Computed values

When cubic W3Au in Fm-3m, #225 is calculated with PBEsol, the mean atomic volume is 16.1 Å³/atom.

When cubic Mg2Si in Fm-3m, #225 is calculated with LDA, the mean atomic volume is 20.8 Å³/atom. Measurements on it find a volume of 21.34 Å³/atom (diffraction).

We ran PBE on LiCu2P2 in I4/mmm and found that its mean atomic volume is 14.6 Å³/atom. Experimentally, it has a volume of 14.43 Å³/atom (diffraction).

We ran RPBE on orthorhombic SnHf2O6 in C222, #21 and found that its mean atomic volume is 25.1 Å³/atom.

We ran PET-OMat-S (machine-learned potential) on WCoSi in Pnma and found that its mean atomic volume is 12.6 Å³/atom.

When rhombohedral ordered Ba0.2Sr0.8 in R-3m, #166 is calculated with r2SCAN, the mean atomic volume is 58.4 Å³/atom.

We ran SevenNet-l3i5 (machine-learned potential) on Rb3NaO12 in I-42m and found that its mean atomic volume is 18.6 Å³/atom.

When tetragonal PtNiSi2 in P4mm, #99 is calculated with LDA, the mean atomic volume is 12.8 Å³/atom.

We ran PBE on monoclinic Ge2SnN4 in Cc, #9 and found that its mean atomic volume is 12.9 Å³/atom.

We ran MACE-MPA-0 (machine-learned potential) on hexagonal KSn2AsBr2 in P-6m2, #187 and found that its mean atomic volume is 32.5 Å³/atom.

When orthorhombic InGaZnO4 in Imma, #74 is calculated with PBE, the mean atomic volume is 12.2 Å³/atom.

When Au3AlGa2Te6 in Cm is calculated with PET-MAD-S 1.6 (machine-learned potential), the mean atomic volume is 30.8 Å³/atom.

When tetragonal ordered HfSn0.25Ge0.25Si0.5O4 in P-4m2, #115 is calculated with PBEsol, the mean atomic volume is 11.6 Å³/atom.

We ran PBE on tetragonal ordered TiCoSb0.5As0.5 in P-4m2, #115 and found that its mean atomic volume is 15.9 Å³/atom.

We ran PBE on cubic Mg2CdPr in Fm-3m, #225 and found that its mean atomic volume is 24.6 Å³/atom.

When orthorhombic ordered Mg0.5Zn0.5O in Cmmm, #65 is calculated with LDA, the mean atomic volume is 12.0 Å³/atom.

We ran PBE on orthorhombic ordered Cd0.5Zn0.5Se0.5S0.5 in I212121, #24 and found that its mean atomic volume is 24.7 Å³/atom.

We ran PBE+D3(BJ) on monoclinic NbW3S4Te4 in Pm, #6 and found that its mean atomic volume is 21.1 Å³/atom.

When monoclinic Li2ZrO3 in C2/c, #15 is calculated with PBE, the mean atomic volume is 10.4 Å³/atom.

When monoclinic ordered Mg0.8Zn0.1Cd0.1O in C2/m, #12 is calculated with MACE-MPA-0 (machine-learned potential), the mean atomic volume is 10.1 Å³/atom.

When WMoGe2Si2 in Cm is calculated with PBE, the mean atomic volume is 14.5 Å³/atom.

When monoclinic LiNbO3 in C2/m, #12 is calculated with LDA, the mean atomic volume is 11.4 Å³/atom. Experiment gives LiNbO3 (R3c) a volume of 10.55 Å³/atom (diffraction).

We ran vdW-DF-C09 on r-BN and found that its mean atomic volume is 8.4 Å³/atom. As measured, BN (F-43m) has a volume of 5.91 Å³/atom (diffraction).

When monoclinic Zr3GeSi2N8 in Pm, #6 is calculated with PET-OMat-S (machine-learned potential), the mean atomic volume is 14.2 Å³/atom.